Computed values

[DFT-PBEsol] Zn2As2O7 in C2/m (remark: without LO-TO splitting): top optical phonon = 944 cm-1
[DFT-r2SCAN] K2ScTlI6 in R3 (remark: without LO-TO splitting): top optical phonon = 188 cm-1
[PET-OMAD-S+D3(BJ) (machine-learned potential)] BSeCl in Amm2 (remark: doubtful: it relaxed to a cell whose proportions differ from the given one's by over 8%; without LO-TO splitting): top optical phonon = 991 cm-1
[DFT-PBEsol] Cs2Cd2SnTe4 in C2/m, under uniaxial strain of -2% in the [100] direction (remark: without LO-TO splitting): top optical phonon = 160 cm-1
[vdW-DF3-opt2] In2NP in P3m1 (remark: without LO-TO splitting): top optical phonon = 510 cm-1
[r²SCAN+D3(BJ)] HfTiSe3Te in P3m1 (remark: without LO-TO splitting): top optical phonon = 285 cm-1
[DFT-PBEsol] C in Fd-3m, +1.5% (110) biaxial strain (remark: without LO-TO splitting): top optical phonon = 1294 cm-1; vs observed: unstrained C (diamond, Fd-3m): highest zone-centre phonon = 1332 cm⁻¹ (single crystal, Raman)
[DFT-PBEsol] L12 Cu3Al in Pm-3m (remark: without LO-TO splitting): top optical phonon = 306 cm-1
[DFT-r2SCAN] pyrite-type PtSb2, -1.5% (001) biaxial strain (remark: without LO-TO splitting): top optical phonon = 207 cm-1; vs observed: unstrained PtSb2 (Pa-3): highest zone-centre phonon = 202 cm⁻¹ (single crystal, 295 K, far-infrared reflectivity)
[DFT-PBEsol] MoB3 in R-3m (remark: without LO-TO splitting): top optical phonon = 974 cm-1
[DFT-PBEsol] Cs4Au2PBi in Amm2 (remark: without LO-TO splitting): top optical phonon = 308 cm-1
[DFT-PBEsol] PbTi2O5 in Pmmn, P = 1.5 GPa (remark: without LO-TO splitting): top optical phonon = 850 cm-1
[DFT-PBEsol] TaNiGa in F-43m, biaxially strained by +2% in the (001) plane, cell otherwise fixed (remark: without LO-TO splitting): top optical phonon = 257 cm-1
[DFT-r2SCAN] Sc4InN5 in I4/m (remark: without LO-TO splitting): top optical phonon = 561 cm-1
[rVV10] CN6O in Pnma, P = 8 GPa (remark: without LO-TO splitting): top optical phonon = 2216 cm-1
[DFT-PBEsol] RbAgTe in P-6m2 (remark: without LO-TO splitting): top optical phonon = 144 cm-1
[DFT-HSE06] InAl4As2Sb3 in Cm, under uniaxial strain of +1% in the [010] direction (remark: without LO-TO splitting): top optical phonon = 345 cm-1
[DFT-PBEsol] alpha-Si3N4 in P31c (remark: without LO-TO splitting): top optical phonon = 1013 cm-1; vs observed: highest zone-centre phonon = 1034 cm⁻¹ (powder, Raman spectroscopy at room temperature)
[DFT-r2SCAN] GeSi3C6 in Cm, at 10 GPa (remark: without LO-TO splitting): top optical phonon = 1103 cm-1
[DFT-r2SCAN] TaSnSi2CGe3 in Cm (remark: without LO-TO splitting): top optical phonon = 789 cm-1
[DFT-r2SCAN] rock-salt MgSe in Fm-3m, at 3 GPa (remark: without LO-TO splitting): top optical phonon = 208 cm-1
[DFT-PBEsol] Nb2NiAl3 in P63/mmc (remark: without LO-TO splitting): top optical phonon = 534 cm-1
[HISS] TiNi2 in Cmcm (remark: doubtful; without LO-TO splitting): top optical phonon = 310 cm-1
[DFT-HSE06] Ta2CN in P3m1, -3% biaxial strain in the (0001) plane (remark: without LO-TO splitting): top optical phonon = 730 cm-1
[DFT-PBEsol] stannite Cu2ZnGeTe4, under uniaxial strain of -1.5% in the [100] direction (remark: without LO-TO splitting): top optical phonon = 222 cm-1
[DFT-r2SCAN] LaLuY2O6 in Pm, +1% uniaxial strain along [100], other dimensions held (remark: without LO-TO splitting): top optical phonon = 582 cm-1
[DFT-HSE06] TiRh5 in Cmmm, P = 5 GPa (remark: without LO-TO splitting): top optical phonon = 280 cm-1
[DFT-PBEsol] ScBiSbInO6 in R3 (remark: without LO-TO splitting): top optical phonon = 645 cm-1
[PET-MAD-S 1.6+D3(BJ) (machine-learned potential)] Ag2SnGeBr6 in R3, -4.5% uniaxial strain along [0001], other dimensions held (remark: without LO-TO splitting): top optical phonon = 182 cm-1
[DFT-HSE06] Cd2Au3Si in R-3m, constrained to the Cd2Ni3Si lattice (remark: without LO-TO splitting): top optical phonon = 595 cm-1
[DFT-PBEsol] Al6NP4As in P3m1 (remark: without LO-TO splitting): top optical phonon = 685 cm-1
[HISS+SOC] AgInI4 in I-4, P = 3 GPa (remark: without LO-TO splitting): top optical phonon = 194 cm-1